Calculated properties

Ag4 Ni5 [I4/mmm, #139] by MACE-MPA-0 (machine-learned potential) => bulk modulus B0 115 GPa
Mo2RhAl [P4/mmm], on the lattice of Mo2RhCo by MACE-MPA-0 (machine-learned potential) => bulk modulus B0 321 GPa
TaMnPd6 [P4/mmm] by DFT (r2SCAN) => bulk modulus B0 187 GPa
Cu2 Pt9 Ti1 [I4/mmm, #139], I4/mmm chemical order, 67% hetero-pairs by EAM (force field) => bulk modulus B0 257 GPa
Cu3 Lu1 O12 V4 [Im-3, #204] by DFT-PBEsol (remark: doubtful) => bulk modulus B0 246 GPa
Ag4 Mo1 [I4/mmm, #139] by EAM (force field) => bulk modulus B0 109 GPa
Mn1 Se4 Te1 Zn4 [I-4, #82], fixed Cd4MnSe4Te cell by DFT-PBEsol => bulk modulus B0 24 GPa
O2 Pb1 S2 Sr1 Zn2 [P3m1, #156] by rev-vdW-DF2 => bulk modulus B0 69 GPa
CoPd7 [I4/mmm] by EAM (force field) => bulk modulus B0 200 GPa
NiSn4 [P3121] by DFT-PBEsol => bulk modulus B0 72 GPa
Al1 Ga3 N1 P3 [Amm2, #38] by GFN1-xTB (tight binding) => bulk modulus B0 71 GPa
WPd [P4/nmm] by hybrid DFT (HSE06) => bulk modulus B0 241 GPa
beta-tin(II) selenide by rev-vdW-DF2 => bulk modulus B0 36 GPa; vs experiment: SnSe (alpha-SnSe, GeS type, orthorhombic Pnma): bulk modulus 31.1 GPa (synchrotron powder XRD in DAC)
In2 S1 Te2 [Imm2, #44] by PET-OMAD-S (machine-learned potential) => bulk modulus B0 21 GPa
Ag1 Au1 Br2 Cu1 I2 [Ama2, #40] by GFN1-xTB (tight binding) => bulk modulus B0 18 GPa
Mg2YBiO6 [R3] by SevenNet-l3i5 (machine-learned potential) => bulk modulus B0 121 GPa
As2 S1 Se2 [C2/m, #12] by rev-vdW-DF2 => bulk modulus B0 31 GPa
Pt5Li [P4/mmm] by DFT-PBEsol => bulk modulus B0 141 GPa
I4 Rb2 S1 [I4/mmm, #139] by DFT (r2SCAN) => bulk modulus B0 9 GPa
Ge1 Ru2 Sc1 Si1 [I4mm, #107] by SevenNet-0 (machine-learned potential) => bulk modulus B0 151 GPa
Fe3 Ir1 [Immm, #71] by MACE-MPA-0 (machine-learned potential) => bulk modulus B0 198 GPa
C2 Mg2 Ta1 Ti3 [P3m1, #156] by DFT-PBEsol => bulk modulus B0 110 GPa
Ag2 Co2 In3 Sb3 [P3m1, #156] by PET-OMat-S (machine-learned potential) => bulk modulus B0 65 GPa
Ba1 Cu1 F2 O2 Sr1 [Cmcm, #63] by DFT (r2SCAN) => bulk modulus B0 94 GPa